Simulation summary

AM05 predicts that zircon-type ytterbium orthovanadate has a volume of 12.9 Å³ per atom. As measured, it has a volume of 12.87 Å³/atom (diffraction). GGA-PBE predicts that tungsten oxytetrachloride (I4) has a highest phonon at Γ with LO-TO splitting of 890 cm⁻¹.